{"formula": "PtN2", "sg": "Pa-3", "case": "+0.8% biaxial strain in the (001) plane", "xc": "HSE06", "calculated bandgap [eV]": 2.51}
{"formula": "Nb3Mo7", "sg": "C2/m", "xc": "PBEsol", "calculated bandgap [eV]": 0.00}
{"formula": "MnP-type ZrTe", "xc": "MS-PBEl", "calculated bandgap [eV]": 0.00}
{"formula": "Sc3Hf2TaPt6", "sg": "Cmmm", "xc": "r2SCAN+rVV10", "calculated bandgap [eV]": 0.00}
{"formula": "Sr2Ta2O7", "sg": "Cmc2_1", "case": "uniaxially strained by +1.5% along [010]", "xc": "HSE06", "calculated bandgap [eV]": 4.37, "observed": "unstrained Sr2Ta2O7 (Cmcm): band gap 4.6 eV (powder)"}
{"formula": "CaSeO3", "sg": "P2_1/c", "case": "biaxial ε_∥ = +1.5%, (010) plane", "xc": "r2SCANh", "calculated bandgap [eV]": 5.53}
{"formula": "BaIn2O4", "sg": "R-3m", "case": "shear strain of +1.8% between the [1-100] and [11-20] directions", "xc": "LDA", "calculated bandgap [eV]": 0.96, "observed": "unstrained BaIn2O4 (monoclinic, P21/c): band gap 2.8 eV (powder, diffuse reflectance)"}
{"formula": "Hf6HgBi2", "sg": "P-62m", "xc": "HSEsol", "calculated bandgap [eV]": 0.00}
{"formula": "NaF5", "sg": "I4_1/amd", "case": "P = 20 GPa", "xc": "evGW0@PBEsol", "calculated bandgap [eV]": 1.56}
{"formula": "Mg3Cd3Se4Te2", "sg": "P3m1", "xc": "r2SCAN", "calculated bandgap [eV]": 1.08}
{"formula": "LuNb2Al4", "sg": "I4/mmm", "xc": "N12-SX", "calculated bandgap [eV]": 0.00}
{"formula": "IrSn2", "sg": "Fm-3m", "case": "biaxial ε_∥ = +0.8%, (001) plane", "xc": "HSEsol", "calculated bandgap [eV]": 0.00, "observed": "unstrained IrSn2 (Fm-3m): band gap 0 eV (a metal, no gap)"}
{"formula": "UPdPt4", "sg": "F-43m", "xc": "mBEEF", "calculated bandgap [eV]": 0.00}
{"formula": "MgHg2ZnSe4", "sg": "Fmm2", "xc": "r2SCANh", "calculated bandgap [eV]": 1.29}
{"formula": "Ir3Ni", "sg": "P4/mmm", "case": "on the lattice of Pt3Ni", "xc": "MS-B86bl", "calculated bandgap [eV]": 0.00}
{"formula": "PtGe4S2Te3", "sg": "Cm", "xc": "HSE06", "calculated bandgap [eV]": 0.00}
{"formula": "GeSi5", "sg": "C222", "case": "biaxial ε_∥ = +1.5%, (001) plane", "xc": "HSE06", "calculated bandgap [eV]": 0.89}
{"formula": "FeIn", "sg": "P6/mmm", "case": "spins up-up-down", "xc": "PBEsol", "calculated bandgap [eV]": 0.00}
{"formula": "Sr2CuGaO3S", "sg": "P4/nmm", "case": "+1.8% shear strain between [001] and [110]", "xc": "GLLB-SC", "calculated bandgap [eV]": 1.98, "observed": "unstrained Sr2CuGaO3S (P4/nmm): band gap 2.43 eV (powder, diffuse reflectance)"}
{"formula": "ZrNb2Ti3Ge2Si", "sg": "Amm2", "case": "biaxial ε_∥ = -2.4%, (010) plane", "xc": "vdW-DF-cx", "calculated bandgap [eV]": 0.00}
{"formula": "FeB-type HfSi", "sg": "Pnma", "xc": "r2SCAN", "calculated bandgap [eV]": 0.00}
{"formula": "La8Cu2Ag", "sg": "C2/m", "xc": "PBEsol", "calculated bandgap [eV]": 0.00}
{"formula": "Bi2Te3-type In2Te3", "case": "P = 2 GPa", "xc": "TM", "calculated bandgap [eV]": 0.00, "observed": "In2Te3 (F-43m) at ambient pressure: band gap 1.0 eV (298 K)"}
{"formula": "V2CrCu", "sg": "P4/mmm", "xc": "HISS", "calculated bandgap [eV]": 0.00}
{"formula": "Mg2SnSiN4", "sg": "I-4", "case": "-3% biaxial strain in the (001) plane", "xc": "r2SCAN+D3(BJ)", "calculated bandgap [eV]": 2.78}
{"formula": "HfPdFeGa", "sg": "F-43m", "xc": "WC", "remark": "not the ground state", "calculated bandgap [eV]": 0.00}
{"formula": "TlSnSbBr6", "sg": "P312", "case": "-3.6% biaxial strain in the (0001) plane", "xc": "DD-r2SCANH", "calculated bandgap [eV]": 3.22}
{"formula": "PdPtZnTe6", "sg": "P312", "case": "keeping the PdPtNiTe6 lattice", "xc": "PBEsol", "calculated bandgap [eV]": 0.00}
{"formula": "Ti3Rh2Cu2Al", "sg": "Pmm2", "xc": "HSE06", "calculated bandgap [eV]": 0.00}
{"formula": "Sc2IrCoGa4", "sg": "Amm2", "case": "biaxial ε_∥ = -1%, (001) plane", "xc": "r2SCAN", "calculated bandgap [eV]": 0.00}
{"formula": "Mg2Hg2STe3", "sg": "P3m1", "xc": "PBEsol", "calculated bandgap [eV]": 0.00}
{"formula": "Lu2AsBi", "sg": "P4/nmm", "xc": "HSE06", "calculated bandgap [eV]": 0.00}